First-principles data

## CeGa2 (P6/mmm, #191)
PET-OMat-S (machine-learned potential) results
E_form: -0.6 eV per atom
experimental value: formation enthalpy = -213.3 kJ/mol, or -0.7369 eV/atom (high-temperature direct synthesis calorimetry)

## Nb3Al3C5 (P63/mmc, #194)
PBEsol results
E_form: -0.3 eV per atom

## Ca2TiSnO6 (Amm2, #38)
LAK results
remark: doubtful: it includes the strain energy of another functional's geometry
E_form: -2.9 eV per atom

## Sr2ZrRuO6 (I4/m, #87)
SCAN results
remark: doubtful: it includes the strain energy of another functional's geometry
E_form: -2.9 eV per atom

## V2TaNbSe8 (C2/m, #12)
r2SCAN results
remark: doubtful: it includes the strain energy of another functional's geometry
E_form: -0.7 eV per atom

## Sn3Pb3C4Ge2 (P3m1, #156)
LDA results
remark: doubtful: it includes the strain energy of another functional's geometry
E_form: 1.0 eV per atom

## SnV2CGe2 (I-4m2, #119)
r2SCAN results
E_form: 0.3 eV per atom

## TaNb2N3 (Immm)
revPBE results
remark: doubtful: it includes the strain energy of another functional's geometry
E_form: -0.8 eV per atom

## aluminum nitride
PBE results
E_form: -1.4 eV per atom
experimental value: formation enthalpy = -318 kJ/mol (298 K, Kubaschewski thermochemical tables)

## CaZrIr6Si4 (P6/mmm, #191)
PBEsol results
E_form: -0.8 eV per atom

## sodium tetrabromoaluminate (Cmmm, #65)
PBE+D3(BJ) results
E_form: -1.4 eV per atom

## Cs3BrI2 (I4/mmm, #139)
SevenNet-l3i5 (machine-learned potential) results
E_form: -1.7 eV per atom